tetragonal NiSn4 (P4/nbm) by MACE-MPA-0 (machine-learned potential) => volume per atom 23.4 Å^3/atom
ReO3-type uranyl oxide by DFT (PBEsol) => volume per atom 17.6 Å^3/atom; vs observed: volume = 18.06 Å³/atom (diffraction)
orthorhombic Cd2Mg (Fmmm) by DFT (PBEsol) => volume per atom 20.7 Å^3/atom
Ga2S5 (I4/m) by DFT (PBEsol) => volume per atom 20.3 Å^3/atom